At the HSE06@PBE level, the (101) InKTe<sub>2</sub> surface (I4/mcm, tetragonal) (8.5 Å thick) shows an ionization potential of 5.23 eV.

At the PBEsol level, CoBe (Pm-3m, cubic) shows a magnetization M of 0.19 μB per atom.

At the PBE level, the (110) WGeSi surface (I4mm, tetragonal) (4.6 Å thick) shows an average nearest-neighbor distance of 2.540 Å, an extent of the slab's atomic coordinates along the surface normal of 3.044 Å and a separation of the closest pair of atoms of 2.485 Å.

At the PBEsol level, Al2Ga3BN6 (P3m1) shows an elastic stiffness c33 of 450.2 GPa, an elastic stiffness c44 of 110.8 GPa, a highest zone-center phonon frequency of the computed cell of 838.7 cm^-1, a mixing energy relative to AlB<sub>2</sub>N<sub>3</sub> and AlGa<sub>2</sub>N<sub>3</sub> in the P3m1 structure of 47.77 meV/atom, a Poisson's ratio ν<sub>H</sub> in the Hill approximation of 0.250 and an estimated Vickers hardness (empirical correlation) of 19.31 GPa.

At the rigid-ion Morse (force field) level, ordered Mg<sub>0.6</sub>Zn<sub>0.4</sub>O (Immm, orthorhombic) shows a mean atomic volume of 9.3 A^3/atom.

According to PW91, pyrite-type PtBi2 (Pa-3) has a mean density of states in a window of roughly ±0.4 eV centred on E<sub>F</sub> of 0.408 states/eV per atom.

At the PBEsol level, NiFeB<sub>2</sub> (Pmn2<sub>1</sub>, orthorhombic) (remark: doubtful) shows a mean density of states in a window of roughly ±0.2 eV centred on E<sub>F</sub> of 0.390 states/eV per atom.

According to HSE06@PBE, the (010) monoclinic zirconia surface (7.8 Å thick) has a computed bandgap of 3.52 eV. Experiment gives bulk ZrO2 (P21/c) a band gap of 5.5 eV.

According to PBE, Ge3C (P3m1) (remark: without LO-TO splitting) has a highest Γ-point phonon frequency of 598 cm^-1.

At the PET-OMat-S (machine-learned potential) level, MgCdSSe (P3m1) shows a formation energy of -0.97 eV per atom.

At the PBEsol+D3(BJ) level, the (111) BiMg<sub>3</sub> surface (Pm-3m, cubic) (15.8 Å thick) shows a work function of 3.69 eV.

At the PET-MAD-S 1.6 (machine-learned potential) level, a substitutional Cd impurity at the In site (Cd<sub>In</sub>) in AlGaInSb<sub>3</sub> (P3m1, trigonal) (+1% biaxial strain in the (0001) plane (indexed on the ordered cell), 1 in 4) shows a substitution energy of 0.43 eV.

At the PBE level, the (10-10) CuAl<sub>2</sub> surface (P-3m1, trigonal) (7.5 Å thick) shows a surface energy γ of 1.00 J m⁻².

At the PBE+rVV10L level, D022 Pd<sub>3</sub>V shows a mean density of states in a window of roughly ±0.2 eV centred on E<sub>F</sub> of 0.825 states/eV per atom, an average electron speed at the Fermi level of 2.951 10⁵ m/s, a degree of spin polarisation around E<sub>F</sub> of 26.71 % and a largest single-site spin moment (m<sub>max</sub>) of 0.457 μB.

At the r2SCAN level, a neutral vacant Te site (Va<sub>Te</sub>) in cubic ruthenium ditelluride (in the tellurium-rich limit, using a cell of 24 atoms) shows a ΔE<sub>f</sub> of 3.72 eV.

According to MS2, a sheet of CrVBr<sub>6</sub> has a computed bandgap of 0.00 eV.

At the SevenNet-0+D3(BJ) (machine-learned potential) level, GaInSSe (R3m, rhombohedral) shows a mean atomic volume of 25.7 A^3/atom.

According to PBEsol, neutral Si on the Zn site (Si<sub>Zn</sub>) in zinc silicon nitride (ZnSiN<sub>2</sub>) (R-3m, rhombohedral) (pure-element reservoirs, 28-atom supercell) has a ΔE<sub>f</sub> of 2.18 eV.

At the MS2 level, neutral F in an interstitial position (F<sub>i</sub>) in GeSi<sub>2</sub> (P-3m1, trigonal) (in the silicon-rich limit, using a cell of 24 atoms) (remark: doubtful: it includes the strain energy of another functional's geometry) shows a ΔE<sub>f</sub> of -1.11 eV.

At the PBEsol level, Bi substituting for Pb in PbSnSSe (R3m) (1 in 7) shows a unit cell dimension a of 4.180 Å, a unit-cell edge length c of 20.59 Å, a mean distance between the dopant and its 6 nearest neighbours of 2.920 Å and a change in average atomic volume of -0.124 %.

According to PBEsol, the (100) surface of SbVTe4 (Pmn21) (7.2 Å film) has an average nearest-neighbor distance of 2.614 Å, an extent of the slab's atomic coordinates along the surface normal of 8.687 Å and a separation of the closest pair of atoms of 2.423 Å.

At the PBEsol level, CrTiP (P-62m, hexagonal) shows a mean atomic volume of 12.4 A^3/atom. Measurements on it find a volume of 12.96 Å³/atom (diffraction).

According to PET-OMat-S (machine-learned potential), the (110) L10 PtCo surface (9.4 Å thick) has a surface energy γ of 2.18 J m⁻².

At the rev-vdW-DF2 level, the (100) loellingite iron diarsenide surface (10.5 Å thick) (remark: doubtful) shows a computed bandgap of 0.00 eV. Measurements on bulk FeAs2 (marcasite, Pnnm) find a band gap of 0.2 eV (single crystal, electrical resistivity).